In the lab, Y2MgS4 (monoclinic) shows a band gap of 2.38 eV. Calculations on spinel Y₂MgS₄ with DFT-HSE06 yield a calculated VBM–CBM gap of 2.78 eV.
Calculations on the (110) surface of NaLaS2 in I41/amd (8.1 Å film) with DFT-PBE (remark: doubtful: it includes the strain energy of another functional's geometry) yield a specific surface energy of 0.77 J/m2.
Calculations on a neutral Si antisite on the Ge site (next to 2 Ge and 2 Si) in ordered Ge₀.₇₅Si₀.₂₅ in Imm2, no. 44 (supercell of 32 atoms, under germanium-rich conditions) with DFT-PBEsol (remark: doubtful) yield a formation energy E_f of -0.13 eV.
Calculations on the (0 0 1) face of ReTe₂ (rhenium ditelluride) in Pa3̄, no. 205 (9.8-Å-thick slab) with optB88-vdW (remark: doubtful: it includes the strain energy of another functional's geometry) yield a specific surface energy of 0.85 J/m2.
Calculations on the (0 1 0) face of ordered Mg₀.₂₅Cd₀.₇₅S in P2₁/m, no. 11 (3.8-Å-thick slab) with DFT-r2SCAN yield a CBM depth below vacuum of 4.06 eV.
With MACE-MPA-0 (machine-learned potential), we obtain for InGaAlAsSb2 in Cm a B_0 of 50 GPa.
With SevenNet-0 (machine-learned potential), we obtain for the (1 1 0) face of tetragonal NiZn (7.5-Å-thick slab) a specific surface energy of 1.41 J/m2.
With DFT-PBE, we obtain for GeCSi10 in Cm a B_0 of 95 GPa.
With PW91, we obtain for the (101) surface of CuO in P42/mmc (12.8 Å film) a density of electronic states g(E) within roughly 0.2 eV on either side of the Fermi level of 0.601 states/eV per atom.
With DFT-PBE, we obtain for Ge2 O6 Sn1 in C2, no. 5 an average ε_∞ of 3.292 and a long-wavelength index of refraction (isotropic average) of 1.814.
Calculations on a Ge substitutional on Al in Ag1 Al1 Cl6 Cs2 in Fm3̄m, no. 225 (substitution level 1/4) with r2SCAN+D3(BJ)-ATM (remark: doubtful: the moment doesn't fit the electron count, so bands are partly filled on this k-mesh) yield a total spin magnetic moment of the cell of 0.750 μB and a max. atomic spin moment m_s of 0.142 μB.
Calculations on a neutral O vacancy (next to 1 Nb) in Pb₂ScNbO₆ (lead scandium niobate) in Amm2, no. 38 (30-atom cell, chemical potentials of the pure elements) with DFT-PBE (remark: doubtful: it includes the strain energy of another functional's geometry) yield a formation energy E_f of 4.94 eV.
Calculations on a film with its surfaces parallel to the (100) planes of Ni3 Pt2 (approx. thickness: 8 Å, orientation: {211} (parent cubic basis)) with DFT-PBE yield a density of electronic states g(E) within roughly 0.2 eV on either side of the Fermi level of 1.659 states/eV per atom, a spin polarization near E_F of -73.07 % and a max. atomic spin moment m_s of 0.902 μB.
Calculations on a Ga substitutional on Ge (4-fold site) in ordered Sn₀.₅Ge₂Si₀.₅N₄ in C2/m, no. 12 (substitution level 1/8) with WC (remark: doubtful: it includes the strain energy of another functional's geometry) yield a ΔE_sub of 0.66 eV.
With DFT-r2SCAN, we obtain for the (0001) face of Bi3 Pt2 Sb1 in R3̄, no. 148 (7.9-Å-thick slab) a density of electronic states g(E) within roughly 0.2 eV on either side of the Fermi level of 0.449 states/eV per atom.
With DFT-PBE, we obtain for the (1 0 0) face of Fe1 Ni2 in I4/mmm, no. 139 (3.8-Å-thick slab) a magnetic moment of 1.45 Bohr magnetons per atom.
With PET-MAD-S 1.6 (machine-learned potential), we obtain for ordered In₀.₇₅Ga₀.₂₅P in Pm, no. 6 a B_0 of 68 GPa.
Calculations on a Na substitutional on K (14-fold site) in Au3 K3 Sb2 in R3̄m, no. 166 (substitution level 1/12) with DFT-PBEsol yield a calculated width of the largest electronic gap close to E_F of 0.837 eV and a calculated energy gap between occupied and unoccupied states of 0.837 eV.
With DFT (LDA), we obtain for a neutral In antisite on the Zr site (site 1 of 2) in ordered Sc₀.₅In₀.₅ZrN₂ in R3m, no. 160 (periodic cell with 32 atoms) a density of electronic states g(E) within roughly 0.4 eV on either side of the Fermi level of 0.179 states/eV per atom.
With HSE06@PBE, we obtain for a sheet of PbBrI in P3m1 (2 layers) (remark: doubtful) a CBM depth below vacuum of 3.60 eV.
As measured, bulk LiNbO3 (R3c) has a smallest direct gap of 4.12 eV (optical absorption). With vdW-DF, we obtain for the (0001) face of ilmenite lithium niobate (4.6-Å-thick slab) a calculated smallest direct gap of 4.077 eV.
With WC, we obtain for In substituting for Sn in SnSiGe2 in P-4m2 (1 in 8) (remark: doubtful: it includes the strain energy of another functional's geometry) a ΔE_sub of 0.29 eV.
Calculations on a film with its surfaces parallel to the (112̄0) planes of ordered Ga₀.₆Al₀.₄Sb (roughly 9 Å in thickness, a {110} face of the cubic parent, outermost antimony substituted with phosphorus) with HSE06@PBE yield a calculated VBM–CBM gap of 0.96 eV.
With DFT-PBE, we obtain for Hf2 Se3 Te3 Zr1 in Cm, no. 8 a density of electronic states g(E) within roughly 0.2 eV on either side of the Fermi level of 0.200 states/eV per atom.
Calculations on the (112̄0) face of In1 Pd1 Sn1 in P3m1, no. 156 (6.8-Å-thick slab) with DFT-PBE yield an average nearest-neighbour interatomic distance of 2.686 angstrom, a film thickness measured between the outermost atomic centers of 5.284 angstrom and a min. internuclear distance of 2.636 angstrom.
When bulk Lu2O3 (cubic, Ia-3) is measured, the band gap is 5.8 eV. With DFT-r2SCAN, we obtain for the (0001) face of Lu₂O₃ (lutetium oxide) in P3̄m1, no. 164 (16.9-Å-thick slab) a calculated VBM–CBM gap of 4.80 eV.
With DFT (LDA), we obtain for a neutral Pd antisite on the Ti site in Pd2 Pt1 Si4 Ti1 in Pm, no. 6 (32-atom cell, chemical potentials of the pure elements) a formation energy E_f of 1.21 eV.
With DFT-r2SCAN, we obtain for the (010) surface of CoPd2Ni3 in Amm2 (5.6 Å film) a density of electronic states g(E) within roughly 0.2 eV on either side of the Fermi level of 1.140 states/eV per atom, a spin polarization near E_F of -70.65 % and a max. atomic spin moment m_s of 2.197 μB.
With DFT-PBE, we obtain for the (101̄1) face of bismuth-I (15.1-Å-thick slab) (remark: doubtful) a density of electronic states g(E) within roughly 0.2 eV on either side of the Fermi level of 0.227 states/eV per atom.
Calculations on the (110) surface of Co2FeAl in Fm-3m (6.0 Å film) with DFT-PBE yield a density of electronic states g(E) within roughly 0.2 eV on either side of the Fermi level of 0.809 states/eV per atom, a spin polarization near E_F of -37.67 % and a max. atomic spin moment m_s of 2.720 μB.
Calculations on the (112̄0) face of ordered Mg₀.₂₅Zn₀.₇₅S₀.₇₅Se₀.₂₅ in R3m, no. 160 (5.9-Å-thick slab) with DFT-PBE yield a specific surface energy of 0.41 J/m2.
Calculations on the (0 1 0) face of Be1 Mn1 V1 in Ama2, no. 40 (7.7-Å-thick slab) with DFT-PBEsol (remark: doubtful) yield an average nearest-neighbour interatomic distance of 2.237 angstrom, a film thickness measured between the outermost atomic centers of 6.493 angstrom and a min. internuclear distance of 2.149 angstrom.